DFT results

Within PET-OMat-S (machine-learned potential), an atomically thin sheet of SnPtS₄ (+0.5% biaxial strain in its plane) is found to have a total energy per atom referenced to zero strain of 0.572 meV/atom and an average in-plane stress σ2D (+ tensile, − compressive) of 0.477 N/m.
Within HSE06, Sr2CaMoO6 (Fm-3m) (at 6 GPa) is found to have a computed minimum direct band gap of 3.573 eV. As measured, Sr2CaMoO6 (P21/c) at ambient pressure has a band gap of 2.7 eV (powder, diffuse reflectance).
ordered SnS₀.₆Se₁.₄ (P3m1, no. 156) (+3% biaxial strain in the (0001) plane) was studied in r2SCAN+D3(BJ), where its mean atomic volume equals 26.0 Å3/atom.
rock-salt CsF (Fm-3m) (+1% biaxial strain in the (001) plane) was studied in HSE06@PBE, where its computed minimum direct band gap equals 7.650 eV.